Simulation summary

When unstrained AuCu (P4/mmm) is measured, the volume is 14.39 Å³/atom (diffraction). Calculations on L10 AuCu in P4/mmm (+1.6% uniaxial strain along [110]) with TPSS yield a volume per atom of 14.5 A^3/atom.
With PET-MAD-S 1.6 (machine-learned potential), we obtain for Na5InF8 in #12 a volume per atom of 14.7 A^3/atom.
Calculations on Ag2V2TiSe6 in #162 with GGA-PBEsol yield a volume per atom of 19.8 A^3/atom.
Measurements on TiCrP (P-62m) find a volume of 12.96 Å³/atom (diffraction). With r²SCAN, we obtain for TiCrP in P-62m a volume per atom of 12.6 A^3/atom.
With HSE06, we obtain for SnGe3Se3Te in #38 (+1% biaxial strain in the (100) plane) a volume per atom of 25.4 A^3/atom.
Calculations on Cu3IrAl8 in #221 with r2SCAN+SOC yield a volume per atom of 16.1 A^3/atom.
Calculations on SnSeTe in #12 with rVV10 yield a volume per atom of 29.7 A^3/atom.
Calculations on Cd4MgHgSe4Te2 in #25 (at 3 GPa) with MACE-MPA-0 (machine-learned potential) yield a volume per atom of 29.9 A^3/atom.
Calculations on W3VS6Se2 in #156 with r2SCAN+D3(BJ)-ATM yield a volume per atom of 18.7 A^3/atom.
Calculations on PtFe15 in #221 (-0.5% uniaxial strain along [001]) with MEAM (force field) yield a volume per atom of 11.9 A^3/atom.
Calculations on Fe5BGe2 in #140 (+1% biaxial strain in the (100) plane) with GGA-PBEsol yield a volume per atom of 11.0 A^3/atom.
With LAK, we obtain for YPdP in #187 a volume per atom of 19.5 A^3/atom.
With PET-OMat-S (machine-learned potential), we obtain for BaYGe2 in #63 a volume per atom of 28.2 A^3/atom.
As measured, C12H30I4N2 (C2/m) at ambient pressure has a volume of 11.72 Å³/atom (295 K, diffraction). Calculations on C12H30I4N2 in #12 (at 6 GPa) with SevenNet-0+D3(BJ) (machine-learned potential) yield a volume per atom of 8.3 A^3/atom.
Calculations on FePt3Mg2 in #123 with GGA-PBEsol yield a volume per atom of 14.8 A^3/atom.
Calculations on Ag2SnGeSi2P6 in P1 (P1 order with 57% unlike pairs) with GGA-PBEsol yield a volume per atom of 20.7 A^3/atom.
With N12, we obtain for Ti5Ge3Se in #193 a volume per atom of 15.3 A^3/atom.
With HSE12s, we obtain for Sr3Ca3Si10 in C2 a volume per atom of 23.0 A^3/atom.
Calculations on Nb3SnC in #63 with PET-MAD-S 1.6 (machine-learned potential) yield a volume per atom of 16.4 A^3/atom.
With GGA-PBEsol, we obtain for SnMg2S3 in #156 a volume per atom of 25.4 A^3/atom.
Calculations on Ca2AgAuAs2 in Amm2 with PET-OMAD-S (machine-learned potential) yield a volume per atom of 21.7 A^3/atom.
Calculations on NbRuIrCu in Pmmm (-1.2% biaxial strain in the (001) plane) with r²SCAN yield a volume per atom of 14.0 A^3/atom.
Calculations on Na2SeS in P63mc (+0.8% biaxial strain in the (10-10) plane) with LDA yield a volume per atom of 22.0 A^3/atom.
With PET-OMAD-S (machine-learned potential), we obtain for CoReO4 in #65 a volume per atom of 9.6 A^3/atom.